Crystal; Space group; Case; measured; Functional; Remark; Result
Ag1 Au1 Cl3 Cs1; No. 40; -; -; PBE+D4; doubtful; hole mass (harmonic mean over directions) 3.049 m_e
Al1 N1; No. 216; (110)-plane biaxial strain: -0.8%; unstrained Al1 N1 (phase not stated): density 3.26 g/cm³ (298 K, hexagonal); DFT (PBE); -; "density 3.233 g/cm³; mean distance to the nearest neighbour 1.895 Å; shortest distance from N to its first shell of neighbours 1.895 Å; longest distance from N to its first shell of neighbours 1.901 Å; strain normal to the (110) plane 0.393 %"
O6 Pb1 Ru2 Zr1; No. 123; -; -; DFT (PBEsol); -; lowest optical phonon at the zone centre (negative if imaginary) -295.9 cm⁻¹
KScZr2O6; Pmm2; -; -; DFT (PBE); -; energy of formation -3.05 eV per atom
Al1 In5 N4 P2; No. 8; -; -; DFT (PBE); -; lowest optical phonon at the zone centre (negative if imaginary) 50.92 cm⁻¹
Mo3 Se2 Te6 W1; No. 156; -; -; rev-vdW-DF2; -; volume 24.1 Å³ per atom
Ca1 Cl2; -; sheet, isotropic in-plane strain of +1.2%; -; r2SCAN meta-GGA; -; calculated smallest direct gap 6.670 eV
Cd1 Hg1 Te3 Zn1; No. 156; -; -; PET-OMAD-S (machine-learned potential); -; "shear modulus (Hill average) 15.35 GPa; Young's modulus (Hill average) 41.14 GPa; elastic constant C11 65.58 GPa; elastic constant C12 32.00 GPa; elastic constant C13 28.19 GPa; elastic constant C33 78.08 GPa"
fluorite CaF₂; -; (111)-plane biaxial strain: -1%; unstrained CaF2 (Fm-3m): electronic permittivity 2.06; DFT-LDA; -; "lowest optical phonon at the zone centre (negative if imaginary) 272.3 cm⁻¹; mean electronic relative permittivity 2.377"
YAuS3; C2/c; -; -; DFT (PBE); -; energy of formation -0.96 eV per atom
O4 Ti1 V1; No. 119; starting structure Pmn2_1; -; r2SCAN meta-GGA; -; calculated band gap 0.00 eV
MgCuO2; P-6m2; -; -; r²SCAN+D4; -; energy of formation -1.83 eV per atom
Mn2P2S3Se3; Cm; -; -; DFT-LDA; -; energy of formation -0.36 eV per atom
ordered ZnS₀.₅Se₀.₅; No. 156; at 2 GPa; -; DFT (PBE); -; change in volume -2.964 %
Bi1 Na1 O3; No. 161; starting from the R3c structure; -; DFT (PBEsol); -; energy of formation -1.15 eV per atom
Cu1 Pb1 S2; No. 123; -; -; DFT (PBE); -; volume 21.0 Å³ per atom
O8 Si3 Ti1; No. 156; (10-10)-plane biaxial strain: +4.5%; -; rigid-ion Morse (force field); -; "energy relative to the unstrained cell 42.77 meV/atom; mean in-plane stress, positive in tension 8.116 GPa"
As1 In3 P2; No. 44; -; -; r²SCAN+D3(BJ); doubtful: it includes the strain energy of another functional's geometry; energy of formation -0.37 eV per atom
WS2; -; sheet, +0.5% uniaxial strain along a shortest lattice vector; -; HSE06 hybrid DFT; -; electron affinity 3.84 eV
Ge1 S1; No. 160; (0001)-plane biaxial strain: -4.5%; -; DFT (PBEsol); without LO-TO splitting; top optical phonon 181 cm⁻¹
La2ScTiO6; Pm; -; -; WC; -; "density of states within about 0.2 eV of the Fermi level 0.242 states/eV per atom; spin polarisation near the Fermi level 89.90 %; largest spin moment on one atom 0.578 μB"
Ba1 O6 Sr1 Ti2; No. 38; at 2 GPa; -; DFT (PBEsol); doubtful; hole mass (harmonic mean over directions) 1.149 m_e
Pd1 Pt3 Si4; No. 6; +2.25% biaxial strain parallel to (010), zero out-of-plane strain; -; DFT-LDA; -; "density of states within about 0.2 eV of the Fermi level 0.252 states/eV per atom; mean in-plane stress, positive in tension 8.484 GPa"
Ga1 In1 Lu2 O6; No. 187; -; -; DFT (PBE); doubtful; density 8.080 g/cm³
Co1 Ti1; No. 221; -; -; r2SCAN meta-GGA; -; volume 13.3 Å³ per atom
ordered Sn₀.₅Ge₀.₂₅Si₀.₂₅; No. 25; -; -; PET-MAD-S 1.6 (machine-learned potential); -; elastic Debye temperature 260.4 K
N4 P1 Sc4 Ti1; No. 8; (100)-plane biaxial strain: -1.5%; -; DFT (PBEsol); -; volume 11.8 Å³ per atom
P1 Pb1 Se3; -; sheet; -; HSE06@PBE; -; calculated smallest direct gap 2.442 eV
zincblende BP; No. 216; (001)-plane biaxial strain: +2.4%; BP (F-43m): smallest direct gap 4.25 eV (film, photo- and electroreflectance); PBE0@PBE; -; calculated smallest direct gap 4.547 eV
C2 Zr3; No. 194; -; -; r2SCAN meta-GGA; -; density of states within about 0.2 eV of the Fermi level 0.230 states/eV per atom
ordered W₀.₅Mo₀.₅; No. 74; +1.2% uniaxial deformation along [010]; -; PET-MAD-S 1.6 (machine-learned potential); -; volume 16.0 Å³ per atom
ordered Zn₀.₅Cd₀.₅Te; No. 160; -; -; MACE-MPA-0 (machine-learned potential); -; energy relative to the P-4m2 structure 7.36 meV/atom